Simulation summary

## AgIn5Te8 (space group P-42m, #111)
HSE06 hybrid DFT results
minimum vertical separation between the two lowest conduction bands near the CBM (HSE06, up to 5 eV): 0.06 eV

## Ca3Zr2O7 (space group Cmc21, #36), (010) surface
r2SCAN meta-GGA results
E_surf: 1.20 J/m^2

## ilmenite-type LiNbO3 (space group R-3)
r²SCANh results
formation enthalpy: -2.78 eV atom⁻¹
expt.: LiNbO3 (rhombohedral, R3c): formation enthalpy -1342 kJ/mol (powder, 298 K, oxide melt solution calorimetry with thermochemical cycle)

## Li3LaBi2 (space group P-3m1, #164)
HSE06 hybrid DFT results
V/N: 24.3 Å³/atom
expt.: volume 24.06 Å³/atom (200 K, diffraction)

## Ti4AlCO2 (space group P63/mmc)
r2SCAN meta-GGA results
V/N: 11.5 Å³/atom

## Gd3AsO7 (space group Pnma, #62)
r2SCAN meta-GGA results
shear modulus: 77 GPa
elastic modulus (E): 195 GPa

## BaMnS2 (space group Pnma, #62)
r²SCAN+rVV10 results
V/N: 25.0 Å³/atom

## FeIrO4 (space group Cmmm, #65)
r²SCAN+U results
largest atomic magnetic moment: 3.91 μ_B
magnetic polarization J: 0.00 T
abs(P(E_F)): 0.00 %
ferromagnetic stabilization energy relative to the lowest competing magnetic order: -5 meV per magnetic atom

## GaZrSe (space group P4/nmm, #129)
Boltzmann equation in the hybrid HSE06 results
remark: without scattering by electrons; metallic, and in good metals electrons carry most of the heat; the lattice part leaves out scattering by electrons, so may be too high
Wiedemann–Franz estimate of the electron thermal conductivity in r2SCAN at 300 K: 22.00 W m-1 K-1
lattice thermal conductivity anisotropy ratio κ_max/κ_min at 300 K (BTE, HSE06): 2.68
HSE06 Boltzmann-transport lattice thermal conductivity κ_l along the poorest-conducting direction at 300 K: 5.17 W m-1 K-1
mean phonon thermal conductivity at 300 K from Boltzmann transport with the HSE06 hybrid functional: 10.99 W m-1 K-1
average lattice thermal conductivity at 300 K for a grain size of 20 nm (HSE06): 5.35 W m-1 K-1

## La2SnO5 (space group C2/c)
HSE06 hybrid DFT results
computed smallest valence-to-conduction band separation at the same k-point: 4.45 eV

## HfTiIr (space group Imma, #74)
r2SCAN meta-GGA results
second-largest principal plasma energy ħω_p as a fraction of the largest: 0.88
α_sol (flat surface): 43 %
T_vis (daylight, 200 nm thick film): 0.00 %
LSPR quality factor −ε′/ε″ (λ = 555 nm): 0.00
R(555 nm): 53 %
ΔR between polarizations at 555 nm: 3 points

## YAgTe2 (space group P-421m)
HSEsol results
formation enthalpy: -1.12 eV atom⁻¹

## PtAu (space group P4/mmm, #123), (201) surface
r2SCAN meta-GGA results
work function φ: 5.36 eV

## PX-phase lead titanate
HSE06 hybrid DFT results
computed smallest valence-to-conduction band separation at the same k-point: 3.61 eV
theoretical density: 6.80 g cm⁻³
energy relative to competing phases: -18 meV per atom
expt.: PbTiO3 (tetragonal, P4mm): density 7.999 g/cm³ (single crystal)

## ZnInAsSe (space group R3m)
r2SCAN meta-GGA results
formation enthalpy: -0.57 eV atom⁻¹

## InTe5 (space group P-1, #2)
r2SCAN meta-GGA results
theoretical density: 5.10 g cm⁻³
cohesive energy of the solid: 2.40 eV atom⁻¹

## Tb3FeB7 (space group Cmcm)
r2SCAN meta-GGA results
V/N: 11.4 Å³/atom

## Ga4P3N (space group Amm2, #38)
Boltzmann equation in r²SCAN+rVV10 results
off-diagonal fraction κ_OD/κ_L at 300 K (BTE, r2SCAN): 0.67 %
mean relative spectral width of the phonon modes at 300 K from Boltzmann transport theory at the r²SCAN level: 1.35 %

## CoNiSi4 (space group R-3m, #166)
r2SCAN meta-GGA results
signed spin polarisation of the current (majority +, minority −): 0.00 %
lowest plasma frequency ω_p along any direction: 5.53 eV
largest principal plasma frequency: 5.82 eV
bulk resistivity times mean free path, ρ_0λ: 14.8 10⁻¹⁶ Ω m²
(ρλ)_min (best transport axis): 14.2 10⁻¹⁶ Ω m²
resistivity–mean free path product along the least favorable axis: 15.9 10⁻¹⁶ Ω m²

## SrZnAsF (space group P4/nmm)
Boltzmann equation in r²SCAN results
off-diagonal fraction κ_OD/κ_L at 300 K (BTE, r2SCAN): 4.00 %
max-to-min anisotropy ratio of the phonon thermal conductivity at 300 K from r²SCAN BTE calculations: 1.63
lattice contribution to the thermal conductivity along the least conducting axis at 300 K, calculated by solving the BTE with the r²SCAN functional: 2.99 W m-1 K-1
mean relative spectral width of the phonon modes at 300 K from Boltzmann transport theory at the r²SCAN level: 2.20 %
average lattice thermal conductivity at 300 K from the Boltzmann transport equation with r2SCAN: 4.24 W m-1 K-1
r2SCAN orientationally averaged lattice thermal conductivity κ_lat for 20 nm grains at 300 K: 2.08 W m-1 K-1

## Mg3(BO3)2 (space group Pnnm)
r2SCAN meta-GGA results
computed smallest valence-to-conduction band separation at the same k-point: 6.52 eV

## Cs2AgNdBr6 (space group Fm-3m), (331) surface
r²SCAN+rVV10 results
E_surf: 0.29 J/m^2

## Mn7GaN2 (space group P4/mmm)
r²SCAN+DMFT at 600 K with no U on the anions and a fixed double counting, paramagnetic, from the conductivity under 0.5 eV results
effective plasma frequency ω_p from the DMFT optical spectral weight below 0.5 eV: 3.36 eV

## calcium thiogallate (CaGa2S4) (space group P21/c, #14)
HSE06 hybrid DFT results
computed bandgap: 3.54 eV
expt.: CaGa2S4 (orthorhombic, Fddd): band gap 4.2 eV

## ε-FeSi-type nickel monosilicide
GGA-PBEsol results
theoretical density: 6.46 g cm⁻³
energy relative to competing phases: 90 meV per atom
DOS(E_F): 0.32 per eV per atom
expt.: NiSi (Pnma): density 5.927 g/cm³ (X-ray)

## TaGa2 (space group Pnma, #62), (012) surface
r2SCAN meta-GGA results
E_surf: 1.47 J/m^2

## La3SbN2 (space group P21/m, #11), temperature: 600, bands: hse06, carriers: electrons, doping: 19
strained cells' levels (r²SCAN, without spin-orbit coupling) results
conduction-band deformation potential: 2.2 eV

## orthorhombic MgGeN2 (space group Pna21)
HSE06 hybrid DFT results
formation enthalpy: -0.63 eV atom⁻¹

## SrNd2O4 (space group Fd-3m, #227)
PBEsol, with HSE06's band energies results
acoustic-mode share of the resistance to electron transport, to the nearest 5 percent: 0.00 %
electron momentum relaxation time: 21 fs
best-axis electron mobility from a full-matrix-element calculation: 80 cm²/Vs
absolute value of the Seebeck coefficient S at n = 10¹⁸ cm⁻³ (n-type, same model): 340 uV/K
HSE06 electron DOS effective mass: 0.45 m_0
μ(m*_DOS/m_0)^(3/2) for electrons: 24 cm²/Vs

## Ti4SiN3 (space group P63/mmc, #194)
r²SCAN, with independent particles results
extinction coefficient κ of the film at a wavelength of 365 nm: 1.81
index of refraction of the film at 365 nm: 1.82

## KPrTe2 (space group R-3m, #166)
r²SCAN+rVV10 results
formation enthalpy: -1.67 eV atom⁻¹

## In3Se4 (space group Fd-3m, #227), (111) surface
r²SCAN+rVV10 results
E_surf: 0.21 J/m^2